First-principles data

| Crystal | Symmetry | System | measured | Theory | Remark | Result |
|---|---|---|---|---|---|---|
| ordered Mg₀.₂Hg₀.₈S₀.₂Te₀.₈ | I4̄m2, No. 119 | pressure: 6 GPa | - | DFT-LDA | without LO-TO splitting | top optical phonon 311 cm⁻¹ |
| Ti₂MoHfN₄ | Pmm2, No. 25 | - | - | DFT (PBEsol) | - | elastic Debye temperature 660.2 K |
| RbC₂O₂ | C2/m, No. 12 | - | a = 10.791, b = 6.849, c = 4.452 Å (295 K, X-ray powder diffraction, on the paper's own axes) | DFT (PBEsol) | - | density 2.820 g/cm³; mean distance to the nearest neighbour 1.570 Å; lattice constant a 11.06 Å; lattice constant b 6.864 Å; lattice constant c 4.389 Å; β of the conventional cell 90.55 ° |
| Cs2AuAs | Cmcm | - | - | AM05 | - | volume 37 Å³ per atom |
| ZnAgLiSiSe₄ | I4̄, No. 82 | - | - | PET-MAD-S 1.6+D3(BJ) (machine-learned potential) | - | shear modulus (Hill average) 19.76 GPa; Young's modulus (Hill average) 52.40 GPa; elastic constant C11 67.76 GPa; elastic constant C12 46.10 GPa; elastic constant C13 38.03 GPa; elastic constant C33 71.43 GPa |
| In₂Al₃As₃Bi₂ | Imm2, No. 44 | - | - | DFT (r2SCAN) | - | volume 28 Å³ per atom |
| MoZnN₂ | P6₃/mmc, No. 194 | - | - | mTASK | - | mean electron mass 0.51 electron masses |
| Y₂La₂O | P4/mmm, No. 123 | - | - | LDA (VWN) | - | density of states within about 0.4 eV of the Fermi level 1.044 states/eV per atom |
| ZnPdMgSr | R3m, No. 160 | - | - | hybrid DFT (HSE06) | - | density of states within about 0.2 eV of the Fermi level 0.450 states/eV per atom; mean Fermi velocity 7.219 10⁵ m/s |
| gallium niobate (GaNbO₄) | C2/m, No. 12 | +3% isotropic strain within the (010) plane | - | PET-MAD-S 1.6 (machine-learned potential) | - | lowest optical phonon at the zone centre (negative if imaginary) 116.8 cm⁻¹ |
| ZrSi2-type hafnium digermanide | - | +1.5% isotropic strain within the (001) plane | unstrained HfGe2 (Cmcm): band gap 0 eV (a metal, no gap) | hybrid DFT (HSE06) | - | calculated band gap 0.0 eV |
| WTiSi₂ | Pmn2₁, No. 31 | - | - | PBEsol+DMFT | - | largest lasting moment of a d shell in the paramagnet 0.081 μB; largest instantaneous moment of a d shell 1.628 μB; mass enhancement of the quasiparticles 1.065 |